Relaxed structures from a DFT study of Ag on Ge's site in GeSi (F-43m)

They can include metastable forms and reference structures, such as a clean host or a free molecule. Learned potentials proposed many of the starting structures, and made any amorphous part.

A periodic cell (AgGe63Si64, charge -1), relaxed in r2SCAN:
128
Lattice="-11.0936 0 11.0936 0 11.0936 11.0936 -11.0936 11.0936 0" pbc="T T T"
Ge -8.374 11.116 2.74
Ge -0.008 2.826 2.815
Ge -5.579 8.337 2.763
Si -4.162 4.16 4.16
Si -6.94 6.93 4.158
Si -9.71 9.706 4.155
Si -12.489 12.488 4.162
Ge -5.552 5.544 5.548
Ge -0.006 5.549 5.544
Ge -11.089 5.552 5.544
Ge -13.863 8.323 5.538
Ge -8.318 8.326 5.546
Ge -11.095 11.098 5.54
Ge -2.783 2.77 5.555
Ge -2.779 8.332 5.551
Si -6.942 4.157 6.936
Si -9.704 6.938 6.931
Si -4.159 6.93 6.933
Si -12.481 9.712 6.931
Si -6.925 9.706 6.935
Si -15.269 12.481 6.943
Si -9.705 12.481 6.928
Si -12.485 15.254 6.934
Ge -5.579 2.759 8.336
Ge -8.32 5.554 8.322
Ge -11.095 8.323 8.318
Ge -5.528 8.331 8.325
Ge -13.874 11.093 8.322
Ge -8.315 11.097 8.317
Ge -11.093 13.865 8.317
Ge -13.87 16.637 8.329
Si -9.713 4.168 9.702
Si -12.485 6.938 9.705
Si -6.925 6.941 9.701
Si -15.268 9.709 9.707
Si -9.704 9.71 9.704
Si -4.129 9.717 9.711
Si -18.079 12.46 9.712
Si -12.484 12.481 9.705
Si -6.922 12.48 9.704
Si -15.267 15.245 9.706
Si -9.704 15.251 9.704
Si -12.47 18.031 9.699
Ge -13.855 2.788 11.076
Ge -8.367 2.759 11.109
Ge -11.097 5.553 11.094
Ge -5.547 5.552 11.093
Ge -13.876 8.324 11.093
Ge -8.316 8.323 11.091
Ag -22.146 11.09 11.065
Ge -16.664 11.093 11.092
Ge -11.096 11.093 11.092
Ge -5.53 11.098 11.092
Ge -13.876 13.863 11.095
Ge -8.314 13.864 11.091
Ge -11.093 16.637 11.091
Ge -13.822 19.44 11.104
Si -12.492 4.179 12.488
Si -15.273 6.947 12.482
Si -9.707 6.939 12.48
Si -18.075 9.711 12.459
Si -12.487 9.709 12.482
Si -6.925 9.712 12.475
Si -20.901 12.537 12.516
Si -15.269 12.477 12.478
Si -9.706 12.481 12.478
Si -4.131 12.479 12.474
Si -12.48 15.249 12.476
Si -18.038 15.252 12.471
Si -6.927 15.25 12.48
Si -15.234 18.034 12.468
Si -9.703 18.031 12.471
Si -12.429 20.813 12.502
Ge -8.319 5.55 13.866
Ge -13.881 5.564 13.868
Ge -11.097 8.323 13.868
Ge -5.528 8.327 13.856
Ge -13.876 11.097 13.867
Ge -8.319 11.094 13.865
Ge -16.654 13.869 13.864
Ge -11.096 13.864 13.868
Ge -5.535 13.857 13.859
Ge -13.865 16.64 13.863
Ge -8.324 16.635 13.86
Ge -11.096 19.4 13.874
Ge -13.846 22.166 13.86
Si -15.267 9.707 15.249
Si -18.043 12.474 15.24
Si -15.257 15.253 15.248
Si -18.018 18.038 15.243
Si -12.489 6.941 15.258
Si -9.708 9.709 15.255
Si -12.484 12.478 15.257
Si -6.93 12.481 15.252
Si -9.707 15.25 15.255
Si -20.804 15.281 15.274
Si -12.477 18.019 15.255
Si -15.249 20.813 15.254
Ge -16.642 11.099 16.639
Ge -11.096 11.094 16.646
Ge -5.545 11.09 16.635
Ge -19.412 13.871 16.633
Ge -13.868 13.872 16.641
Ge -8.327 13.856 16.645
Ge -16.64 16.644 16.635
Ge -19.412 19.409 16.636
Si -12.472 9.702 18.04
Si -15.238 12.475 18.033
Si -9.709 12.471 18.044
Si -18.02 15.248 18.026
Si -12.481 15.272 18.011
Si -20.8 18.001 18.003
Si -15.256 18.037 18.023
Si -18.025 20.807 18.015
Ge -13.818 11.117 19.446
Ge -16.624 13.868 19.413
Ge -11.102 13.89 19.397
Ge -19.409 16.634 19.406
Ge -13.871 16.644 19.409
Ge -22.159 19.371 19.373
Ge -16.652 19.413 19.41
Ge -19.437 22.134 19.413
Si -12.439 12.535 20.819
Si -15.255 15.267 20.808
Si -18.026 18.016 20.804
Si -20.845 20.753 20.77
Ge -19.43 19.403 22.14
Ge -16.64 16.641 22.183

A periodic cell (AgGe63Si64, charge +1), relaxed in r2SCAN:
128
Lattice="-11.0936 0 11.0936 0 11.0936 11.0936 -11.0936 11.0936 0" pbc="T T T"
Ag -0.015 0.008 0.012
Ge -5.548 5.548 0.005
Ge -8.324 8.328 0.007
Ge -8.317 5.549 2.773
Ge -2.774 5.538 2.771
Ge -11.09 8.316 2.78
Ge -5.544 8.316 2.773
Ge -8.311 11.085 2.783
Ge -11.092 13.863 2.772
Si -4.159 4.153 4.158
Si -6.932 6.934 4.16
Si -9.707 9.707 4.166
Si -12.475 12.474 4.161
Ge -5.548 0.01 5.546
Ge -8.318 2.776 5.54
Ge -11.084 5.547 5.547
Ge -5.545 5.544 5.543
Ge -0.009 5.548 5.547
Ge -13.863 8.323 5.549
Ge -8.318 8.316 5.547
Ge -2.775 8.315 5.541
Ge -5.548 11.082 5.546
Ge -13.863 13.865 5.546
Ge -8.324 13.864 5.548
Ge -11.092 11.092 5.55
Si -6.931 4.157 6.931
Si -9.705 6.933 6.935
Si -4.161 6.934 6.931
Si -12.477 9.708 6.939
Si -6.933 9.703 6.931
Si -15.249 12.48 6.936
Si -9.705 12.476 6.938
Si -12.479 15.252 6.936
Ge -8.316 0.012 8.311
Ge -11.087 2.775 8.31
Ge -5.543 2.775 8.319
Ge -13.865 5.546 8.321
Ge -8.317 5.543 8.316
Ge -2.774 5.549 8.316
Ge -16.639 8.325 8.326
Ge -11.092 8.317 8.321
Ge -5.548 8.317 8.317
Ge -0.01 8.326 8.318
Ge -13.864 11.095 8.322
Ge -8.318 11.088 8.319
Ge -2.782 11.085 8.307
Ge -11.092 13.864 8.319
Ge -5.548 13.864 8.323
Ge -8.325 16.64 8.324
Si -9.708 4.162 9.706
Si -12.479 6.933 9.707
Si -6.936 6.934 9.703
Si -15.248 9.709 9.71
Si -9.706 9.705 9.706
Si -4.164 9.708 9.705
Si -18.02 12.48 9.708
Si -12.477 12.48 9.708
Si -6.937 12.476 9.706
Si -15.248 15.253 9.707
Si -9.709 15.25 9.708
Si -12.479 18.027 9.709
Ge -8.316 2.775 11.088
Ge -11.093 5.543 11.092
Ge -5.548 5.547 11.083
Ge -13.866 8.317 11.094
Ge -8.321 8.318 11.091
Ge -2.779 8.318 11.09
Ge -16.638 11.093 11.095
Ge -11.093 11.089 11.092
Ge -5.547 11.092 11.091
Ge -13.866 13.865 11.093
Ge -8.319 13.866 11.092
Ge -2.77 13.861 11.089
Ge -11.093 16.64 11.094
Si -12.477 4.156 12.476
Si -15.251 6.93 12.48
Si -9.708 6.933 12.477
Si -18.021 9.709 12.482
Si -12.48 9.705 12.478
Si -6.939 9.708 12.475
Si -20.756 12.506 12.511
Si -15.249 12.477 12.479
Si -9.709 12.481 12.476
Si -4.16 12.475 12.474
Si -18.018 15.26 12.488
Si -12.479 15.251 12.477
Si -6.936 15.253 12.478
Si -15.261 18.018 12.488
Si -9.71 18.027 12.479
Si -12.511 20.765 12.513
Ge -8.322 5.546 13.865
Ge -11.095 8.317 13.863
Ge -5.55 8.323 13.862
Ge -13.869 11.088 13.866
Ge -8.322 11.095 13.862
Ge -16.638 13.863 13.863
Ge -11.093 13.866 13.863
Ge -5.545 13.865 13.861
Ge -13.865 16.638 13.864
Ge -13.87 22.184 13.87
Si -12.482 6.93 15.248
Si -9.71 9.709 15.245
Si -12.482 12.479 15.244
Si -6.935 12.481 15.247
Si -9.708 15.254 15.247
Si -15.254 9.704 15.252
Si -18.017 12.492 15.263
Si -20.793 15.261 15.262
Si -15.255 15.253 15.253
Si -18.027 18.028 15.256
Si -12.49 18.018 15.261
Si -15.264 20.792 15.264
Ge -8.327 8.326 16.638
Ge -11.097 11.094 16.631
Ge -13.864 13.863 16.636
Ge -16.641 16.638 16.64
Si -12.483 9.709 18.016
Si -15.265 12.492 18.014
Si -9.71 12.48 18.013
Si -18.028 15.255 18.028
Si -12.489 15.261 18.015
Si -20.795 18.025 18.024
Si -15.257 18.027 18.026
Si -18.02 20.794 18.02
Si -12.509 12.505 20.749
Si -15.262 15.261 20.791
Si -18.027 18.026 20.793
Si -20.772 20.786 20.765

A periodic cell (AgGe63Si64, charge -2, atomic moments summing to 0.5 μB), relaxed in r2SCAN:
128
Lattice="-11.0936 0 11.0936 0 11.0936 11.0936 -11.0936 11.0936 0" pbc="T T T"
Si -9.705 9.714 4.14
Si -12.48 12.489 4.143
Si -4.161 4.162 4.16
Si -6.937 6.936 4.158
Ge -5.55 5.549 5.549
Ge -11.099 5.553 5.545
Ge -8.327 8.329 5.542
Ge -11.094 11.099 5.532
Ge -13.865 13.865 5.547
Si -6.939 4.16 6.938
Si -9.705 6.934 6.931
Si -4.159 6.936 6.936
Si -12.48 9.713 6.925
Si -6.93 9.707 6.929
Si -15.262 12.485 6.935
Si -9.706 12.483 6.924
Si -12.482 15.26 6.933
Ge -8.331 5.543 8.329
Ge -11.096 8.324 8.316
Ge -5.542 8.329 8.326
Ge -13.872 11.094 8.319
Ge -8.317 11.099 8.316
Ge -16.658 13.86 8.334
Ge -11.092 13.869 8.318
Ge -13.86 16.649 8.331
Si -9.714 4.141 9.712
Si -12.482 6.934 9.706
Si -6.932 6.933 9.703
Si -15.264 9.71 9.707
Si -9.704 9.71 9.703
Si -4.141 9.714 9.704
Si -18.063 12.472 9.711
Si -12.484 12.484 9.704
Si -6.925 12.483 9.704
Si -15.259 15.256 9.706
Si -9.705 15.26 9.704
Si -12.469 18.053 9.704
Ag -11.065 0.004 11.063
Ge -11.095 5.544 11.094
Ge -5.546 5.553 11.098
Ge -13.872 8.323 11.092
Ge -8.318 8.323 11.094
Ge -16.658 11.096 11.094
Ge -11.095 11.096 11.093
Ge -5.533 11.099 11.093
Ge -19.438 13.852 11.129
Ge -13.871 13.869 11.097
Ge -8.318 13.869 11.091
Ge -11.093 16.65 11.092
Ge -13.844 19.44 11.114
Si -12.482 4.15 12.48
Si -15.261 6.937 12.484
Si -9.707 6.933 12.48
Si -18.059 9.71 12.473
Si -12.485 9.709 12.483
Si -6.926 9.712 12.478
Si -20.842 12.472 12.486
Si -15.264 12.481 12.48
Si -9.706 12.483 12.482
Si -4.144 12.489 12.479
Si -18.027 15.255 12.467
Si -12.48 15.26 12.479
Si -6.934 15.26 12.481
Si -15.244 18.035 12.464
Si -9.705 18.052 12.469
Si -12.464 20.855 12.463
Ge -11.116 19.44 13.843
Ge -13.864 5.549 13.862
Ge -16.653 8.334 13.86
Ge -11.094 8.322 13.87
Ge -19.426 11.131 13.858
Ge -13.873 11.099 13.87
Ge -8.319 11.094 13.869
Ge -22.159 13.876 13.868
Ge -16.648 13.874 13.869
Ge -11.097 13.869 13.87
Ge -5.547 13.865 13.863
Ge -19.412 16.635 13.867
Ge -8.332 16.649 13.86
Ge -13.867 16.652 13.866
Ge -16.628 19.417 13.864
Ge -13.863 22.169 13.862
Si -15.25 15.256 15.249
Si -18.025 18.031 15.245
Si -12.465 18.036 15.243
Si -12.485 6.936 15.26
Si -15.259 9.707 15.258
Si -9.708 9.71 15.262
Si -18.024 12.473 15.254
Si -12.481 12.481 15.262
Si -6.936 12.486 15.26
Si -20.814 15.265 15.259
Si -9.707 15.256 15.258
Si -15.255 20.818 15.253
Ge -11.089 5.549 16.639
Ge -16.642 11.103 16.641
Ge -5.545 11.09 16.636
Ge -19.411 13.873 16.629
Ge -13.869 13.874 16.646
Ge -16.639 16.643 16.638
Ge -19.409 19.411 16.643
Ge -13.866 19.417 16.626
Ge -13.861 8.334 16.652
Ge -11.096 11.095 16.656
Ge -8.335 13.859 16.656
Si -15.255 12.473 18.022
Si -18.028 15.252 18.026
Si -12.469 15.255 18.026
Si -20.81 18.02 18.017
Si -15.246 18.032 18.024
Si -18.018 20.812 18.016
Si -12.474 9.71 18.057
Si -9.712 12.471 18.061
Ge -13.859 11.131 19.423
Ge -16.631 13.873 19.409
Ge -11.13 13.852 19.436
Ge -19.409 16.647 19.408
Ge -13.868 16.636 19.411
Ge -22.14 19.412 19.41
Ge -16.645 19.411 19.407
Ge -19.416 22.136 19.415
Si -12.488 12.472 20.84
Si -15.261 15.265 20.812
Si -18.018 18.02 20.81
Si -20.809 20.799 20.808
Ge -19.411 19.412 22.139
Ge -13.87 13.876 22.157
Ge -16.639 16.642 22.181

A periodic cell (AgGe63Si64, atomic moments summing to 0.5 μB), relaxed in r2SCAN:
128
Lattice="-11.0936 0 11.0936 0 11.0936 11.0936 -11.0936 11.0936 0" pbc="T T T"
Ge -5.549 5.55 0
Ge -2.788 0.004 2.785
Ge -2.773 5.545 2.771
Ge -8.327 5.557 2.769
Ge -11.094 8.343 2.76
Ge -5.551 8.323 2.772
Si -4.16 4.16 4.16
Si -6.935 6.935 4.16
Si -9.707 9.713 4.161
Si -12.483 12.488 4.163
Ge -5.547 0.007 5.544
Ge -5.548 5.546 5.547
Ge -11.09 5.552 5.546
Ge -13.862 8.325 5.543
Ge -8.322 8.321 5.547
Ge -2.774 8.324 5.548
Ge -11.097 11.097 5.545
Ge -5.55 11.09 5.547
Ge -2.775 2.778 5.553
Si -6.937 4.159 6.935
Si -9.706 6.934 6.935
Si -4.161 6.935 6.933
Si -12.478 9.71 6.937
Si -6.935 9.706 6.933
Si -15.256 12.483 6.938
Si -9.708 12.481 6.933
Si -12.481 15.261 6.937
Ge -5.551 2.775 8.326
Ge -13.866 5.544 8.321
Ge -8.325 5.542 8.323
Ge -2.771 5.557 8.325
Ge -16.638 8.322 8.319
Ge -11.094 8.319 8.321
Ge -5.549 8.32 8.319
Ge -13.866 11.097 8.322
Ge -8.319 11.095 8.318
Ge -11.093 13.87 8.319
Ge -8.321 16.644 8.32
Si -9.713 4.154 9.711
Si -12.48 6.933 9.708
Si -6.937 6.934 9.704
Si -15.252 9.709 9.708
Si -9.707 9.71 9.705
Si -4.164 9.713 9.704
Si -18.036 12.476 9.708
Si -12.479 12.485 9.708
Si -6.934 12.482 9.706
Si -15.252 15.258 9.708
Si -9.709 15.257 9.708
Si -12.473 18.044 9.708
Ag -11.077 0.009 11.075
Ge -11.096 5.544 11.096
Ge -5.548 5.552 11.089
Ge -13.867 8.32 11.094
Ge -8.323 8.32 11.091
Ge -2.762 8.343 11.093
Ge -16.642 11.095 11.092
Ge -11.095 11.094 11.093
Ge -5.547 11.097 11.094
Ge -19.427 13.855 11.1
Ge -13.868 13.869 11.095
Ge -8.32 13.87 11.092
Ge -11.094 16.648 11.093
Si -12.481 4.155 12.479
Si -15.256 6.935 12.481
Si -9.709 6.935 12.479
Si -18.033 9.711 12.477
Si -12.483 9.709 12.481
Si -6.938 9.71 12.476
Si -20.794 12.49 12.519
Si -15.255 12.48 12.479
Si -9.71 12.485 12.478
Si -4.165 12.488 12.481
Si -18.025 15.256 12.482
Si -12.478 15.257 12.477
Si -6.939 15.261 12.48
Si -15.25 18.033 12.479
Si -9.709 18.044 12.47
Si -12.505 20.829 12.502
Ge -8.323 5.544 13.864
Ge -11.097 8.32 13.866
Ge -5.544 8.326 13.861
Ge -19.408 11.099 13.874
Ge -13.87 11.095 13.869
Ge -8.323 11.098 13.864
Ge -22.18 13.87 13.872
Ge -16.64 13.868 13.865
Ge -11.096 13.87 13.867
Ge -5.554 13.872 13.866
Ge -13.863 16.647 13.861
Si -9.709 9.709 15.25
Si -18.027 18.03 15.249
Si -12.481 18.033 15.248
Si -12.484 6.935 15.254
Si -15.256 9.707 15.254
Si -18.019 12.488 15.261
Si -12.481 12.482 15.254
Si -6.939 12.485 15.254
Si -20.803 15.264 15.263
Si -15.253 15.26 15.251
Si -9.709 15.259 15.251
Si -15.264 20.803 15.263
Ge -11.096 5.551 16.64
Ge -8.321 8.321 16.636
Ge -11.095 11.095 16.639
Ge -19.415 13.869 16.638
Ge -13.868 13.87 16.639
Ge -8.328 13.869 16.642
Ge -16.64 16.644 16.638
Si -12.478 9.71 18.03
Si -15.263 12.488 18.016
Si -9.71 12.477 18.032
Si -18.028 15.257 18.027
Si -12.484 15.256 18.023
Si -20.8 18.024 18.02
Si -15.251 18.03 18.025
Si -18.016 20.799 18.013
Ge -13.876 11.098 19.405
Ge -16.639 13.869 19.413
Ge -11.101 13.853 19.425
Ge -22.172 19.416 19.405
Ge -19.4 22.176 19.396
Si -12.521 12.488 20.791
Si -15.264 15.264 20.801
Si -18.022 18.026 20.798
Si -20.773 20.792 20.768
Ge -13.873 13.869 22.178
Ge -19.408 19.419 22.169

A periodic cell (AgGe26Si27, charge +1), relaxed in HSE06:
54
Lattice="-8.3202 0 8.3202 0 8.3202 8.3202 -8.3202 8.3202 0" pbc="T T T"
Ge -2.79 0.093 2.788
Ge -2.755 5.489 2.758
Ge -8.301 5.583 2.781
Ge -8.293 11.061 2.773
Ge -5.453 8.269 2.867
Si -4.162 4.148 4.159
Si -6.914 6.925 4.204
Si -9.684 9.723 4.197
Ge -5.535 0.094 5.526
Ge -2.849 8.28 5.47
Ge -2.763 2.795 5.559
Ge -5.561 5.49 5.568
Ge -11.087 5.556 5.554
Ge -8.312 8.312 5.567
Ge -5.553 11.104 5.559
Si -6.959 4.1 6.943
Si -9.693 6.927 6.948
Si -4.199 6.932 6.915
Si -6.939 9.72 6.94
Si -9.698 12.503 6.941
Si -12.448 9.72 6.956
Ag -8.317 0.17 8.325
Ge -8.321 5.509 8.318
Ge -13.868 5.587 8.34
Ge -2.766 5.595 8.297
Ge -11.075 8.312 8.329
Ge -5.566 8.313 8.314
Ge -13.877 11.055 8.342
Ge -8.318 11.111 8.322
Si -9.692 4.101 9.686
Si -12.439 6.924 9.724
Si -6.951 6.926 9.69
Si -9.7 9.721 9.7
Si -4.189 9.728 9.675
Si -12.478 12.486 9.719
Si -6.94 12.507 9.701
Si -9.739 15.261 9.766
Si -15.125 9.593 9.853
Ge -5.555 5.559 11.085
Ge -8.326 8.314 11.074
Ge -11.083 11.103 11.086
Ge -5.558 11.112 11.079
Si -9.725 6.931 12.439
Si -6.964 9.732 12.447
Si -12.474 9.744 12.487
Si -15.242 12.489 12.487
Si -9.715 12.495 12.471
Si -12.479 15.236 12.481
Ge -8.342 5.589 13.866
Ge -8.369 11.067 13.861
Si -9.816 9.607 15.127
Si -12.483 12.491 15.247
Si -15.205 15.261 15.209
Ge -11.089 11.061 16.598

A periodic cell (AgGe26Si27, charge -2, net moment 1 μB), relaxed in HSE06:
54
Lattice="-8.3202 0 8.3202 0 8.3202 8.3202 -8.3202 8.3202 0" pbc="T T T"
Ge -5.545 2.769 2.775
Si -6.931 6.947 4.129
Si -9.7 9.718 4.141
Si -4.162 4.178 4.159
Ge -2.78 2.768 5.543
Ge -5.552 5.567 5.548
Ge -8.319 8.319 5.536
Si -6.927 4.151 6.929
Si -9.706 6.938 6.935
Si -4.13 6.944 6.929
Si -12.502 9.717 6.942
Si -6.927 9.711 6.929
Si -9.712 12.487 6.927
Ag -8.316 0.021 8.326
Ge -8.318 5.537 8.321
Ge -11.104 8.319 8.322
Ge -5.535 8.317 8.319
Ge -8.32 11.094 8.32
Ge -11.087 13.861 8.343
Ge -13.873 11.095 8.364
Si -9.711 4.151 9.712
Si -12.513 6.947 9.708
Si -6.932 6.938 9.708
Si -15.282 9.698 9.688
Si -9.711 9.712 9.713
Si -4.14 9.717 9.7
Si -12.482 12.479 9.7
Si -6.93 12.491 9.71
Si -9.661 15.223 9.665
Ge -11.094 5.566 11.086
Ge -8.321 8.318 11.105
Ge -13.887 8.378 11.075
Ge -16.6 11.097 11.09
Ge -11.103 11.092 11.11
Ge -13.863 13.862 11.097
Ge -8.345 13.861 11.089
Ge -11.061 16.618 11.063
Si -9.712 6.943 12.507
Si -12.477 9.674 12.483
Si -6.94 9.718 12.499
Si -15.261 12.479 12.478
Si -9.692 12.477 12.489
Si -12.478 15.264 12.483
Ge -11.072 8.375 13.886
Ge -13.85 11.092 13.856
Ge -8.36 11.09 13.877
Ge -16.617 13.859 13.869
Ge -11.094 13.858 13.867
Ge -13.9 16.618 13.898
Si -9.673 9.687 15.281
Si -12.472 12.477 15.269
Si -15.303 15.224 15.294
Ge -11.081 11.089 16.599
Ge -13.875 13.864 16.613

A periodic cell (AgGe26Si27, charge -3), relaxed in HSE06:
54
Lattice="-8.3202 0 8.3202 0 8.3202 8.3202 -8.3202 8.3202 0" pbc="T T T"
Si -6.942 6.945 4.122
Si -9.716 9.72 4.141
Si -4.161 4.181 4.157
Ge -5.554 5.57 5.548
Ge -8.324 8.321 5.536
Ge -11.082 11.111 5.557
Si -6.924 4.14 6.924
Si -9.707 6.928 6.93
Si -4.127 6.941 6.938
Si -12.496 9.721 6.925
Si -6.929 9.715 6.931
Si -9.701 12.532 6.941
Ge -8.319 5.525 8.321
Ge -11.102 8.319 8.314
Ge -5.536 8.318 8.325
Ge -8.321 11.106 8.319
Ag -8.319 16.606 8.329
Ge -13.877 11.073 8.365
Ge -11.084 13.877 8.382
Si -9.714 4.139 9.715
Si -12.516 6.946 9.699
Si -6.93 6.929 9.711
Si -15.305 9.674 9.655
Si -9.709 9.714 9.711
Si -4.143 9.72 9.716
Si -12.486 12.468 9.685
Si -6.942 12.535 9.696
Si -9.703 15.3 9.699
Ge -11.089 5.57 11.085
Ge -8.315 8.318 11.105
Ge -13.896 8.377 11.065
Ge -16.594 11.071 11.083
Ge -11.104 11.09 11.113
Ge -5.561 11.112 11.079
Ge -13.863 13.839 11.098
Ge -8.382 13.883 11.077
Ge -11.104 16.595 11.105
Si -9.702 6.941 12.515
Si -12.476 9.664 12.482
Si -6.924 9.72 12.498
Si -15.278 12.47 12.475
Si -9.673 12.469 12.49
Si -12.48 15.254 12.485
Ge -11.063 8.374 13.898
Ge -13.848 11.09 13.853
Ge -8.364 11.065 13.884
Ge -11.094 13.835 13.866
Ge -16.58 13.88 13.881
Ge -13.859 16.596 13.861
Si -9.647 9.661 15.313
Si -12.471 12.468 15.284
Si -15.266 15.302 15.263
Ge -11.077 11.067 16.595
Ge -13.881 13.883 16.578

A periodic cell (AgGe26Si27, net moment 1 μB), relaxed in HSE06:
54
Lattice="-8.3202 0 8.3202 0 8.3202 8.3202 -8.3202 8.3202 0" pbc="T T T"
Ge -5.556 5.54 0.018
Ge -2.751 0.035 2.737
Ge -8.303 5.531 2.781
Ge -2.775 5.518 2.758
Ge -5.525 8.309 2.802
Si -4.167 4.15 4.155
Si -6.93 6.93 4.172
Si -9.693 9.708 4.162
Ge -2.787 2.754 5.539
Ge -0.034 5.546 5.537
Ge -5.591 0.037 5.567
Ge -5.56 5.517 5.553
Ge -8.326 8.306 5.553
Si -6.961 4.127 6.925
Si -9.714 6.918 6.93
Si -4.173 6.937 6.91
Si -6.935 9.709 6.92
Si -9.718 12.458 6.923
Si -12.487 9.706 6.95
Ag -8.341 0.075 8.312
Ge -8.329 5.524 8.313
Ge -2.776 5.55 8.291
Ge -11.094 8.305 8.316
Ge -5.561 8.305 8.306
Ge -13.89 11.076 8.333
Ge -8.331 11.075 8.313
Si -9.716 4.127 9.683
Si -12.478 6.932 9.711
Si -6.949 6.926 9.694
Si -9.725 9.709 9.707
Si -4.172 9.71 9.671
Si -12.491 12.475 9.702
Si -6.94 12.455 9.703
Si -9.685 15.177 9.714
Si -15.208 9.652 9.772
Ge -5.56 5.542 11.083
Ge -8.337 8.306 11.079
Ge -16.63 11.083 11.082
Ge -11.11 11.094 11.095
Ge -5.549 11.075 11.091
Si -9.735 6.936 12.463
Si -12.491 9.698 12.473
Si -6.971 9.713 12.465
Si -15.262 12.477 12.475
Si -9.718 12.482 12.47
Si -12.493 15.243 12.471
Ge -11.127 8.331 13.832
Ge -8.374 11.086 13.85
Ge -13.869 11.095 13.855
Ge -11.108 13.862 13.859
Si -9.758 9.671 15.185
Si -12.494 12.481 15.249
Si -15.267 15.182 15.261
Ge -11.103 11.079 16.589

A periodic cell (AgGe26Si27, charge -1, net moment 2 μB), relaxed in HSE06:
54
Lattice="-8.3202 0 8.3202 0 8.3202 8.3202 -8.3202 8.3202 0" pbc="T T T"
Ge -2.778 0.02 2.778
Ge -8.332 5.562 2.773
Si -4.161 4.166 4.159
Si -6.925 6.936 4.162
Si -9.697 9.723 4.165
Ge -5.544 0.021 5.542
Ge -5.558 5.53 5.56
Ge -8.318 8.315 5.551
Ge -11.086 11.105 5.555
Si -6.943 4.121 6.933
Si -9.703 6.926 6.938
Si -4.159 6.94 6.924
Si -12.476 9.722 6.944
Si -6.932 9.718 6.934
Si -9.702 12.51 6.938
Ag -8.324 0.063 8.319
Ge -8.32 5.517 8.32
Ge -13.871 5.565 8.308
Ge -2.763 5.572 8.332
Ge -11.09 8.314 8.322
Ge -5.548 8.315 8.32
Ge -8.319 11.105 8.321
Ge -13.877 11.069 8.356
Si -9.705 4.12 9.699
Si -12.479 6.936 9.716
Si -6.938 6.927 9.702
Si -9.706 9.718 9.708
Si -4.159 9.726 9.692
Si -12.478 12.484 9.698
Si -6.937 12.511 9.704
Si -9.707 15.265 9.731
Si -15.209 9.643 9.758
Ge -11.079 5.53 11.082
Ge -13.836 8.326 11.126
Ge -8.32 8.315 11.091
Ge -16.603 11.07 11.087
Ge -11.095 11.099 11.099
Ge -5.555 11.101 11.084
Ge -13.866 13.858 11.094
Si -9.717 6.94 12.48
Si -12.478 9.708 12.482
Si -6.947 9.727 12.479
Si -15.263 12.485 12.483
Si -9.694 12.487 12.479
Si -12.48 15.255 12.481
Ge -11.118 8.335 13.842
Ge -8.308 5.57 13.873
Ge -13.862 11.099 13.865
Ge -8.371 11.073 13.869
Ge -11.094 13.856 13.867
Si -9.742 9.653 15.209
Si -15.236 15.266 15.247
Si -12.482 12.486 15.266
Ge -11.087 11.071 16.589

A periodic cell (AgGe26Si27, charge -1), relaxed in HSE06 with forces of up to 0.13 eV/Å left:
54
Lattice="-8.3202 0 8.3202 0 8.3202 8.3202 -8.3202 8.3202 0" pbc="T T T"
Ge -2.69 0.008 2.695
Ge -5.528 2.742 2.787
Ge -8.301 5.525 2.786
Si -6.914 6.952 4.142
Si -9.679 9.717 4.142
Si -4.16 4.168 4.16
Ge -2.794 2.737 5.531
Ge -0.022 5.523 5.533
Ge -11.095 5.561 5.547
Ge -8.311 8.315 5.541
Ge -5.63 0.007 5.624
Ge -5.549 5.552 5.552
Si -6.932 4.149 6.935
Si -9.703 6.944 6.939
Si -4.136 6.952 6.914
Si -6.926 9.714 6.927
Si -9.726 12.449 6.914
Si -12.506 9.713 6.963
Ag -8.316 0.065 8.323
Ge -8.318 5.54 8.321
Ge -2.772 5.531 8.302
Ge -11.103 8.315 8.33
Ge -5.537 8.315 8.311
Ge -8.32 11.089 8.32
Ge -5.549 13.853 8.334
Ge -13.868 11.11 8.37
Si -9.62 15.138 9.638
Si -9.706 4.149 9.706
Si -6.936 6.945 9.704
Si -12.507 6.953 9.724
Si -15.264 9.715 9.718
Si -9.714 9.714 9.713
Si -4.137 9.714 9.679
Si -12.478 12.495 9.709
Si -6.917 12.455 9.723
Ge -11.095 5.551 11.085
Ge -5.541 5.564 11.097
Ge -8.328 8.316 11.101
Ge -13.876 8.383 11.089
Ge -16.595 11.119 11.102
Ge -11.102 11.1 11.106
Si -9.728 6.95 12.495
Si -12.478 9.69 12.482
Si -6.959 9.718 12.497
Si -15.248 12.495 12.482
Si -9.706 12.492 12.484
Si -12.477 15.277 12.483
Ge -11.083 8.381 13.872
Ge -13.853 11.1 13.86
Ge -8.363 11.111 13.865
Si -9.694 9.71 15.248
Si -12.477 12.493 15.258
Si -15.343 15.137 15.32
Ge -11.088 11.105 16.594
